Simulation summary

formula  space group  system  experiment  theory  result
Li2CdSiS2Te2  C2  on the lattice of Li2ZnSiS2Te2  -  PBEsol  shear modulus (Hill average) 11.97 GPa; Young's modulus (Hill average) 32.94 GPa; Poisson's ratio (Hill average) 0.376; longitudinal speed of sound in a polycrystal 3.745 km/s; transverse speed of sound in a polycrystal 1.671 km/s
Pd8Zn3  C2/m  -  -  SevenNet-0 (machine-learned potential)  shear modulus (Hill average) 24.52 GPa; Young's modulus (Hill average) 69.91 GPa; Poisson's ratio (Hill average) 0.425; longitudinal speed of sound in a polycrystal 4.245 km/s; transverse speed of sound in a polycrystal 1.529 km/s; elastic Debye temperature 209.3 K
CoNiV2Sb4  P-3m1  -  -  SevenNet-l3i5 (machine-learned potential)  shear modulus (Hill average) 26.64 GPa; Young's modulus (Hill average) 73.33 GPa; elastic constant C11 103.1 GPa; elastic constant C12 84.57 GPa; elastic constant C13 97.77 GPa; elastic constant C33 169.2 GPa
YbSbO4  I41/amd  -  -  PET-OMat-S (machine-learned potential)  shear modulus (Hill average) 46.49 GPa; Young's modulus (Hill average) 124.7 GPa; elastic constant C11 211.3 GPa; elastic constant C12 63.57 GPa; elastic constant C13 92.97 GPa; elastic constant C33 281.9 GPa
Co3GaC  Pm-3m  -  -  HSE06  shear modulus (Hill average) 111.2 GPa; Young's modulus (Hill average) 292.7 GPa; elastic constant C11 452.6 GPa; elastic constant C12 172.9 GPa; elastic constant C44 95.26 GPa; Poisson's ratio (Hill average) 0.317
Pd8Mn  I4/mmm  -  -  MACE-MPA-0 (machine-learned potential)  shear modulus (Hill average) 49.99 GPa; Young's modulus (Hill average) 134.1 GPa; elastic constant C11 225.5 GPa; elastic constant C12 73.44 GPa; elastic constant C13 125.0 GPa; elastic constant C33 173.2 GPa
Pb4SSe2Te  P4/mmm  -  -  MACE-MPA-0 (machine-learned potential)  shear modulus (Hill average) 20.12 GPa; Young's modulus (Hill average) 52.10 GPa; elastic constant C11 68.38 GPa; elastic constant C12 40.23 GPa; elastic constant C13 17.03 GPa; elastic constant C33 94.89 GPa
LaAuO3  Ama2  lattice fixed to that of LaCuO3  -  PBEsol  shear modulus (Hill average) 57.67 GPa; Young's modulus (Hill average) 153.8 GPa; Poisson's ratio (Hill average) 0.333; longitudinal speed of sound in a polycrystal 4.968 km/s; transverse speed of sound in a polycrystal 2.483 km/s
CsBe4As3  P4/mmm  -  -  SevenNet-0 (machine-learned potential)  shear modulus (Hill average) 19.21 GPa; Young's modulus (Hill average) 49.87 GPa; elastic constant C11 84.24 GPa; elastic constant C12 27.37 GPa; elastic constant C13 28.20 GPa; elastic constant C33 47.71 GPa
Zr2AuNiCu2In2  P-4m2  -  -  PET-OMat-S (machine-learned potential)  shear modulus (Hill average) 44.47 GPa; Young's modulus (Hill average) 118.9 GPa; elastic constant C11 192.9 GPa; elastic constant C12 63.06 GPa; elastic constant C13 106.3 GPa; elastic constant C33 152.8 GPa
Rb2BaZn2S4  P1  -  -  PET-MAD-S 1.6 (machine-learned potential)  shear modulus (Hill average) 15.87 GPa; Young's modulus (Hill average) 40.33 GPa; highest zone-centre vibration of the computed cell 324.8 cm⁻¹; energy relative to the C2/m order 30.98 meV/atom; Poisson's ratio (Hill average) 0.271; longitudinal speed of sound in a polycrystal 3.746 km/s
Cd3ZnS2Te2  R3m  -  -  MACE-MPA-0 (machine-learned potential)  shear modulus (Hill average) 15.56 GPa; Young's modulus (Hill average) 41.68 GPa; elastic constant C11 67.60 GPa; elastic constant C12 31.21 GPa; elastic constant C13 28.53 GPa; elastic constant C33 77.81 GPa
MoCo2Ti  I4/mmm  -  -  MACE-MPA-0 (machine-learned potential)  shear modulus (Hill average) 59.19 GPa; Young's modulus (Hill average) 161.0 GPa; elastic constant C11 232.6 GPa; elastic constant C12 180.3 GPa; elastic constant C13 147.4 GPa; elastic constant C33 313.8 GPa
Fe3Co5Pd2  P3m1  -  -  PET-OMat-S (machine-learned potential)  shear modulus (Hill average) 45.25 GPa; Young's modulus (Hill average) 112.0 GPa; elastic constant C11 136.2 GPa; elastic constant C12 51.58 GPa; elastic constant C13 17.80 GPa; elastic constant C33 195.8 GPa
WOCl4  I4  -  -  optB88-vdW  shear modulus (Hill average) 11.60 GPa; Young's modulus (Hill average) 28.54 GPa; elastic constant C11 19.80 GPa; elastic constant C12 10.75 GPa; elastic constant C13 10.05 GPa
Mg2Cd5STe6  Cm  -  -  PET-OMAD-S (machine-learned potential)  shear modulus (Hill average) 13.02 GPa; Young's modulus (Hill average) 35.25 GPa; Poisson's ratio (Hill average) 0.353; longitudinal speed of sound in a polycrystal 3.336 km/s; transverse speed of sound in a polycrystal 1.588 km/s; elastic Debye temperature 166.9 K
FePdNi6  P-6m2  -  -  EAM (force field)  shear modulus (Hill average) 59.47 GPa; Young's modulus (Hill average) 157.6 GPa; elastic constant C11 258.6 GPa; elastic constant C12 136.2 GPa; elastic constant C13 79.29 GPa; elastic constant C33 251.9 GPa
BaSiOSe2  P212121  -  -  PBEsol  shear modulus (Hill average) 16.04 GPa; Young's modulus (Hill average) 40.89 GPa; Poisson's ratio (Hill average) 0.275; longitudinal speed of sound in a polycrystal 3.343 km/s; transverse speed of sound in a polycrystal 1.862 km/s
Au5Li  P-62m  -  -  PET-OMat-S (machine-learned potential)  shear modulus (Hill average) 20.38 GPa; Young's modulus (Hill average) 57.52 GPa; elastic constant C11 137.6 GPa; elastic constant C12 105.2 GPa; elastic constant C13 83.49 GPa; elastic constant C33 152.7 GPa
B2 nickel monoaluminide  Pm-3m  -  shear modulus = 70 GPa (single crystal, aggregate average of measured single-crystal constants), Young's modulus = 188 GPa (polycrystal, 298 K), C11 = 211.5 GPa (single crystal), C12 = 143 GPa (B2, single crystal, 298 K), C44 = 116.8 GPa (single crystal), Poisson's ratio = 0.318 (ultrasonic pulse-echo)  EAM (force field)  shear modulus (Hill average) 24.29 GPa; Young's modulus (Hill average) 67.38 GPa; elastic constant C11 104.1 GPa; elastic constant C12 97.25 GPa; elastic constant C44 65.40 GPa; Poisson's ratio (Hill average) 0.387
potassium cyanide (KCN)  Pmmn  -  -  r2SCAN  shear modulus (Hill average) 6.22 GPa; Young's modulus (Hill average) 16.69 GPa; Poisson's ratio (Hill average) 0.341; longitudinal speed of sound in a polycrystal 4.020 km/s; transverse speed of sound in a polycrystal 1.974 km/s
SrCaNI  P-3m1  -  -  PBEsol  shear modulus (Hill average) 31.11 GPa; Young's modulus (Hill average) 77.58 GPa; energy relative to the R-3m structure -1.13 meV/atom; Poisson's ratio (Hill average) 0.247; longitudinal speed of sound in a polycrystal 4.468 km/s
Zn5HgS4Se2  P3m1  -  -  SevenNet-0 (machine-learned potential)  shear modulus (Hill average) 22.65 GPa; Young's modulus (Hill average) 60.35 GPa; elastic constant C11 91.38 GPa; elastic constant C12 47.62 GPa; elastic constant C13 39.02 GPa; elastic constant C33 105.4 GPa
MgCoPb  P4/nmm  -  -  PET-OMat-S (machine-learned potential)  shear modulus (Hill average) 13.82 GPa; Young's modulus (Hill average) 38.11 GPa; elastic constant C11 103.0 GPa; elastic constant C12 19.75 GPa; elastic constant C13 28.06 GPa; elastic constant C33 114.0 GPa
Au2AlGaO4  R-3m  -  -  LDA  shear modulus (Hill average) 71.07 GPa; Young's modulus (Hill average) 190.7 GPa; elastic constant C11 307.5 GPa; elastic constant C12 111.8 GPa; elastic constant C13 123.8 GPa
Nb2V2C3N  R-3m  -  -  PET-MAD-S 1.6 (machine-learned potential)  shear modulus (Hill average) 128.8 GPa; Young's modulus (Hill average) 329.9 GPa; elastic constant C11 398.1 GPa; elastic constant C12 143.7 GPa; elastic constant C13 193.3 GPa; elastic constant C33 399.8 GPa
LaAsS4  I41/a  -  -  SevenNet-0 (machine-learned potential)  shear modulus (Hill average) 17.65 GPa; Young's modulus (Hill average) 48.07 GPa; elastic constant C11 82.19 GPa; elastic constant C12 52.06 GPa; elastic constant C13 44.40 GPa; elastic constant C33 78.22 GPa
LuCu2Al3  P6/mmm  -  -  PET-OMat-S (machine-learned potential)  shear modulus (Hill average) 66.81 GPa; Young's modulus (Hill average) 163.2 GPa; elastic constant C11 170.4 GPa; elastic constant C12 48.70 GPa; elastic constant C13 59.79 GPa; elastic constant C33 209.0 GPa
Co3Pt2Cu  C2/m  -  -  EAM (force field)  shear modulus (Hill average) 54.53 GPa; Young's modulus (Hill average) 149.5 GPa; Poisson's ratio (Hill average) 0.371; longitudinal speed of sound in a polycrystal 4.311 km/s; transverse speed of sound in a polycrystal 1.952 km/s; elastic Debye temperature 284.7 K
Al5NPAs3  R3m  -  -  PET-MAD-S 1.6 (machine-learned potential)  shear modulus (Hill average) 23.58 GPa; Young's modulus (Hill average) 64.64 GPa; elastic constant C11 106.4 GPa; elastic constant C12 90.95 GPa; elastic constant C13 42.68 GPa; elastic constant C33 186.4 GPa
tetragonal barium tungstate  -  I41/a symmetry prior to optimization  -  PET-OMAD-S (machine-learned potential)  shear modulus (Hill average) 24.54 GPa; Young's modulus (Hill average) 64.86 GPa; elastic constant C11 94.17 GPa; elastic constant C12 56.52 GPa; elastic constant C13 41.81 GPa; elastic constant C33 81.22 GPa
Hg2MgZnSe4  Ama2  -  -  PET-MAD-S 1.6 (machine-learned potential)  shear modulus (Hill average) 17.28 GPa; Young's modulus (Hill average) 46.47 GPa; highest zone-centre vibration of the computed cell 281.5 cm⁻¹; energy relative to the I-4 order 0.096 meV/atom; Poisson's ratio (Hill average) 0.345; longitudinal speed of sound in a polycrystal 3.426 km/s